Calculated properties

QSGW run on baddeleyite-type TiO2 (P21/c) finished: calculated band gap = 4.48 eV [expt.: TiO2 (tetragonal): band gap = 3.1 eV]
DFT-PBEsol run on SrCoF6 (R-3m, #166) finished: calculated band gap = 0.00 eV
PET-OMAD-S+D3(BJ) (machine-learned potential) run on Te2Se (R3m, #160), under biaxial strain of +2.4% in the (0001) plane finished: energy relative to the unstrained structure = 3.874 meV per atom, half-trace of the in-plane stress tensor (compression negative) = 0.968 GPa
DFT-PBEsol run on La2In3GaAl4 (Amm2) finished: density of states within about 0.4 eV of the Fermi energy = 0.490 states/eV per atom, highest Γ-point phonon frequency of the simulation cell = 281.3 1/cm, enthalpy of mixing ΔH_mix from the I4/mmm end members LaGa2Al2 and LaIn2Al2 = 1.678 meV per atom
DFT-PBEsol run on SrAs2O6 (P-31m, #162) finished: static k value = 10.3
DFT-PBEsol run on Pt7Te (Fm-3m) finished: electrical resistivity at 300 K = 66.3 μΩ·cm
GFN1-xTB (tight binding) run on Zr2Se (P63/mmc, #194), +1.5% biaxial strain in (11-20), no Poisson relaxation (remark: doubtful: it relaxed to a cell whose proportions differ from the given one's by over 8%) finished: lowest q = 0 optical phonon frequency ν_opt (minus sign if imaginary) = 28.25 1/cm
DFT (r2SCAN) run on Sn2Te2SeS (Pm) finished: density of states within about 0.2 eV of the Fermi energy = 0.195 states/eV per atom
hybrid DFT (HSE06) run on ZrRh2Au (P4/mmm, #123) finished: lowest q = 0 optical phonon frequency ν_opt (minus sign if imaginary) = 120.1 1/cm
vdW-DF3-opt2 run on TaV (P4/nmm, #129), m/n superlattice, m = 2, n = 2 finished: calculated band gap = 0.00 eV
EAM (force field) run on CoNi4Al5 (P4/mmm, #123) (remark: without LO-TO splitting) finished: highest optical phonon frequency at Γ = 290 1/cm
r²SCAN+D3(BJ) run on rock salt titanium mononitride, under biaxial strain of +1.5% in the (001) plane finished: volume = 9.6 Å³/atom [expt.: unstrained TiN (Fm-3m): volume = 9.51 Å³/atom (diffraction)]
r²SCAN+rVV10 run on Mo2SiGe (Cmmm, #65), cell parameters taken from Ti2SiGe finished: density of states within about 0.2 eV of the Fermi energy = 0.844 states/eV per atom, Fermi velocity averaged over the Fermi surface = 4.848 10⁵ m/s
DFT (r2SCAN) run on MgZn2SSe2 (P3m1, #156) finished: ΔH_f = -0.89 eV atom⁻¹
DFT (r2SCAN) run on W2ZnSi3 (P4mm, #99) finished: volume = 13.8 Å³/atom
DFT (LDA) run on ZrPt2S4Se2 (Cm) (remark: doubtful: it includes the strain energy of another functional's geometry) finished: ΔH_f = -0.81 eV atom⁻¹
DFT (r2SCAN) run on Cd4As3P5 (P2, #3) finished: ΔH_f = -0.15 eV atom⁻¹
DFT (r2SCAN) run on TaNbBi2O10 (Amm2) finished: ε_∞ (isotropic average) = 4.316, directionally averaged long-wavelength refractive index = 2.077
rVV10 run on SnIn4Te7 (P-3m1, #164) finished: volume = 32.6 Å³/atom
DFT (LDA) run on RbNa2H3 (Immm, #71), uniaxial strain ∥ [001]: +1.5%, transverse dimensions constant finished: calculated band gap = 2.81 eV
EAM (force field) run on Ni5Au (P4/mmm, #123) finished: single-crystal elastic constant C44 = 80.65 GPa, Hill-averaged Poisson ratio = 0.338, longitudinal wave velocity of the polycrystalline aggregate = 4.446 km/s, isotropic aggregate V_S = 2.200 km/s, θ_D^el = 321.4 K
DFT (r2SCAN) run on Hf4AlSiC2 (P-6m2) finished: electrical resistivity at 300 K = 31.9 μΩ·cm
DFT (LDA) run on LaFClI (R3m, #160), under biaxial strain of +0.75% in the (0001) plane finished: calculated band gap = 2.83 eV
DFT-PBEsol run on AgTaPt2 (Pmm2, #25) finished: B_0 = 237 GPa
DFT-PBEsol run on Ta2Se3 (P21/m, #11), under biaxial strain of -2.4% in the (100) plane finished: calculated band gap = 0.00 eV
DD-RSH-CAM run on CsSrCO3F (P-6m2, #187), under biaxial strain of +1.5% in the (11-20) plane finished: calculated direct band gap = 9.022 eV
DFT (r2SCAN) run on HfMoGe (Pnma, #62), uniaxial [010] strain of +1% finished: calculated band gap = 0.00 eV
MACE-MPA-0 (machine-learned potential) run on Zr2VN3 (Immm, #71) finished: B_0 = 223 GPa
DFT (r2SCAN) run on NaK2Cl3 (I4/mmm, #139) finished: cell length a = 4.337 Å, lattice constant c = 18.14 Å, mass density = 2.020 g cm⁻³, avg. NN distance r_NN = 2.943 Å
optPBE-vdW run on Ge2BiSbSe6 (R3, #146) (remark: doubtful: the gap is so narrow that the bands may be inverted) finished: reciprocal of the direction-averaged inverse hole effective mass = 0.264 m_e
r²SCAN+D3(BJ) run on NaLi5Br2I4 (Cmmm, #65) finished: reciprocal of the direction-averaged inverse hole effective mass = 0.960 m_e
DFT (r2SCAN) run on W3Mo6Mn2Cr (Imm2) finished: density of states within about 0.4 eV of the Fermi energy = 0.788 states/eV per atom, highest Γ-point phonon frequency of the simulation cell = 283.1 1/cm, enthalpy of mixing ΔH_mix from the F-43m end members WMo2Cr and WMo2Mn = -4.805 meV per atom